Measurements on AuCu (P4/mmm) find a formation enthalpy of -18 kJ/mol (at 320 K, by liquid tin solution calorimetry).
Q: What does PBEsol give for L10 AuCu (P4/mmm)?
A: The formation energy from the elements is -0.1 eV per atom.